compound	symmetry	case	experimental value	method	volume [Å³/atom]
gallium aluminum nitride Ga5AlN6	R3	-	-	GGA-PBEsol	11.2
In2AlP2Sb	I-4m2	-	-	r²SCAN	26.5
ordered CsTa0.5Nb0.5O3	Fm-3m	at 2.5 GPa	-	PET-OMAD-S (machine-learned potential)	13.5
tungsten carbide W2C	P-31m	-	-	GGA-PBE	12.7
ordered Sc0.8Al0.2N	I4/mmm	-	-	SevenNet-l3i5 (machine-learned potential)	11.0
tin oxide SnO2	P3121	-	SnO2 (P42/mnm): volume 11.91 Å³/atom (diffraction)	MACE-MPA-0 (machine-learned potential)	19.4
Y2Al3BN6	Cm	-	-	GGA-PBE	12.4
titanium germanide TiGe	F-43m	-	-	MACE-MPA-0 (machine-learned potential)	25.8
niobium platinum silicide NbPt6Si6	P6/mmm	at 10 GPa	-	GGA-PBEsol	14.4
C40 VSi2	P6222	+2% biaxial strain in the (0001) plane	unstrained VSi2 (P6422): volume 12.82 Å³/atom (diffraction)	PET-OMAD-S (machine-learned potential)	12.8
ordered Si3.5Ge0.5C3	R3m	at 2 GPa	-	GFN1-xTB (tight binding)	12.9
hcp Cu	-	+1.5% biaxial strain in the (10-10) plane	unstrained Cu (Fm-3m): volume 11.50 Å³/atom (diffraction)	LDA	11.0
AlSb	I-4m2	-	AlSb (F-43m): volume 28.86 Å³/atom (diffraction)	GGA-PBE	23.6
ordered K0.6Na0.4Cl	Immm	-0.5% uniaxial strain along [010]	-	GGA-PBE	28.8
Sn3GeSi2N8	Pm	+1% biaxial strain in the (001) plane	-	PET-MAD-S 1.6 (machine-learned potential)	13.9
potassium iodide KI	Fm-3m	-	volume 43.78 Å³/atom (diffraction)	PET-MAD-S 1.6+D3(BJ) (machine-learned potential)	42.8
PbHgSeTe	R3m	at 1.5 GPa	-	rSCAN	28.2
copper gallium oxide CuGaO2	I4mm	at 8 GPa	CuGaO2 (R-3m) at ambient pressure: volume 11.32 Å³/atom (diffraction)	r2SCAN+D3(BJ)	11.4
W-Mo compound W3Mo4	R3m	+0.75% uniaxial strain along [0001]	-	PET-OMAD-S (machine-learned potential)	15.5
ordered MgS0.5Se0.5	P-4m2	+3.6% biaxial strain in the (001) plane	-	PET-OMat-S (machine-learned potential)	25.4
bcc In	-	at 1 GPa	In (I4/mmm) at ambient pressure: volume 26.14 Å³/atom (diffraction)	GGA-PBEsol	24.9
Au-Cu-Ag-Sn compound Au4CuAgSn6	P3m1	+1.5% uniaxial strain along [0001]	-	PET-MAD-S 1.6 (machine-learned potential)	22.4
hafnium molybdenum sulfide HfMoS4	P-6m2	-	-	PBE+D3(BJ)	19.2
karrooite (MgTi2O5)	Cmcm	at 3 GPa	MgTi2O5 (Cmcm) at ambient pressure: volume 11.37 Å³/atom (diffraction)	GFN1-xTB (tight binding)	9.7
ordered GeS0.5Te0.5	Cm	-	-	GGA-PBE	25.1
In2GaSb3	Imm2	-	-	GGA-PBEsol	32.5
titanium molybdenum cobalt silicide TiMoCo2Si2	P21/m	-	-	GGA-PBEsol	12.5
chalcopyrite CdGeP2	-	-	volume 22.15 Å³/atom (diffraction)	GGA-PBE	23.4
ordered MoSe1.5Te0.5	P3m1	+0.75% uniaxial strain along [0001]	-	PBE+D3(BJ)	20.9
Cr6PAs5	R32	-	-	GGA-PBEsol	15.0
CeO	Fm-3m	-1.5% biaxial strain in the (111) plane	-	r²SCAN	15.1
MoReS3Se	P3m1	-1.5% biaxial strain in the (0001) plane	-	PBE+D3(BJ)	17.2